Calculated properties

tetragonal lanthanum oxychloride, at the r2SCAN geometry
functional: G0W0 and the Bethe-Salpeter equation, for the lowest exciton, which may be dark or indirect
computed optical gap: 5.91 eV

CsTmZnTe3 (cesium thulium zinc telluride) [Cmcm], structure from r2SCAN with the rVV10 vdW correction
functional: G0W0 and the Wannier-Mott model, for the lowest exciton, which may be dark or indirect
remark: with the binding by the Wannier–Mott model; 4f levels left out
computed optical gap: 2.63 eV

PrLuSe3 (praseodymium lutetium selenide) [Cmcm], structure from r2SCAN with the rVV10 vdW correction
functional: G0W0 and the Wannier-Mott model, for the lowest exciton, which may be dark or indirect
remark: estimated for the indirect exciton, with the direct one at 1.83 eV, and with the binding by the Wannier–Mott model; 4f levels left out
computed optical gap: 1.36 eV
observed: optical gap 1.56 eV (at an unstated temperature, by diffuse reflectance)

zircon-type lutetium orthovanadate [I41/amd], at the r2SCAN geometry
functional: G0W0 and the Bethe-Salpeter equation, for the lowest exciton, which may be dark or indirect
computed optical gap: 4.13 eV
observed: band gap 3.8 eV (single crystal)